[DFT-LDA] Bi₃SbTe₆ (Cm), two-dimensional structure, number of layers: 1: valence band maximum below the vacuum level = 5.3 eV
[DFT (PBE)] NiTi₂ intermetallic (Fm3̄m), (111) face, 16.9 Å thin film: surface energy σ = 1.4 J m-2
[DFT (PBE)] BAlAsSb (R3m), (112̄0) face, 5.8 Å thin film: mean nearest-neighbor separation = 2.212 Å, film thickness t from the outermost nuclear positions = 4.508 Å, shortest interatomic distance = 2.032 Å
[DFT (PBEsol)] rocksalt LaSb: unit-cell edge length a = 6.452 Å, ρ_calc = 6.447 g cm⁻³, mean nearest-neighbor separation = 3.226 Å, shortest interatomic distance = 3.226 Å [expt.: a = 6.49 Å (diffraction)]
[DFT (PBE)] TaW2 (P-3m1), (10-10) surface, 15.8 Å film: electronic DOS in a window of about ±0.2 eV centered on the Fermi energy = 0.700 states/eV per atom
[r2SCAN meta-GGA] hcp Ag (P6₃/mmc): electronic DOS in a window of about ±0.2 eV centered on the Fermi energy = 0.279 states/eV per atom
[r2SCAN meta-GGA] Zr₂NbCN₂ (Imm2), (010) face, 9.0 Å thin film: mean nearest-neighbor separation = 2.179 Å, film thickness t from the outermost nuclear positions = 6.941 Å, shortest interatomic distance = 2.058 Å
[DFT (PBE)] LaIr2As2 (P4/nmm), (110) surface, 8.7 Å film: workfunction = 4.0 eV
[DFT-LDA] magnesium zirconium indium carbide (MgZrInC) (P6̄m2), substitutional B impurity at the C site, substitution level 1/8 (remark: doubtful: the cell isn't fully relaxed): electronic DOS in a window of about ±0.4 eV centered on the Fermi energy = 0.322 states/eV per atom
[DFT (PBEsol)] W2MoTe3Se3, sheet (remark: doubtful): valence band maximum below the vacuum level = 5.1 eV
[PET-MAD-S 1.6+D3(BJ) (machine-learned potential)] zincblende CdSe (F4̄3m): volume per atom = 28 Å3/atom [expt.: CdSe (P63mc): volume 28.05 Å³/atom (diffraction)]
[PBE+U] O3-NaCoO2 (R-3m), (11-20) surface, 8.7 Å film (remark: doubtful: it includes the strain energy of another functional's geometry): surface energy σ = 1.8 J m-2